How well do first-principles methods describe ScSi2 (P6/mmm)?

Lattice constant a
- calculated, PBEsol: 4.004 Å
- calculated, r2SCAN: 3.996 Å
- measured: 3.66 Å (diffraction)
- measured: 3.662 Å (diffraction)

Lattice constant c
- calculated, r2SCAN: 3.648 Å
- calculated, PBEsol: 3.56 Å
- measured: 3.879 Å (diffraction)
- measured: 3.87 Å (diffraction)

Volume
- calculated, PBEsol: 16.48 Å³/atom
- calculated, r2SCAN: 16.86 Å³/atom
- calculated, PET-OMat-S (machine-learned potential): 17.07 Å³/atom
- calculated, MACE-MPA-0 (machine-learned potential): 16.86 Å³/atom
- calculated, LDA: 16.04 Å³/atom
- calculated, r2SCAN-L: 16.76 Å³/atom
- calculated, PBEsol+U: 16.51 Å³/atom
- calculated, HSE06: 16.8 Å³/atom
- measured: 14.97 Å³/atom (diffraction)
- measured: 15.02 Å³/atom (diffraction)